DFT results

B20 PtGa
functional: MACE-MPA-0 (machine-learned potential)
mean atomic volume: 15.2 A^3/atom

CoNiGeSi [Pmn21]
functional: MACE-MPA-0 (machine-learned potential)
mean atomic volume: 12.6 A^3/atom

PdNi3Si4 [Pm]
functional: MACE-MPA-0 (machine-learned potential)
mean atomic volume: 12.8 A^3/atom

stishovite (SiO2) [P42/mnm]
functional: rigid-ion Morse (force field)
mean atomic volume: 8.4 A^3/atom
experiment: volume 7.75 Å³/atom (diffraction)

Ga2Al3As4Sb [R3m]
functional: MACE-MPA-0 (machine-learned potential)
mean atomic volume: 24.5 A^3/atom

MnNbSi2 [P21]
functional: DFT-PBEsol
mean atomic volume: 13.6 A^3/atom

VSn3S8 [P-3m1]
functional: PBE+D3(BJ)
mean atomic volume: 20.9 A^3/atom

Mn4Co3NiAl4Si4 [P-43m]
functional: DFT (r2SCAN)
mean atomic volume: 10.9 A^3/atom

Ba2LiOsO6 [Fm-3m]
functional: PET-OMAD-S (machine-learned potential)
mean atomic volume: 13.0 A^3/atom
experiment: volume 13.31 Å³/atom (diffraction)

TaNbP2 [Pmm2]
functional: DFT-PBEsol
mean atomic volume: 15.5 A^3/atom

CoPt [C2/m]
functional: MEAM (force field)
mean atomic volume: 13.5 A^3/atom
experiment: CoPt (P4/mmm): volume 13.34 Å³/atom (diffraction)

Si [P43212]
functional: DFT (r2SCAN)
mean atomic volume: 18.4 A^3/atom
experiment: Si (Fd-3m): volume 20.02 Å³/atom (298 K, diffraction)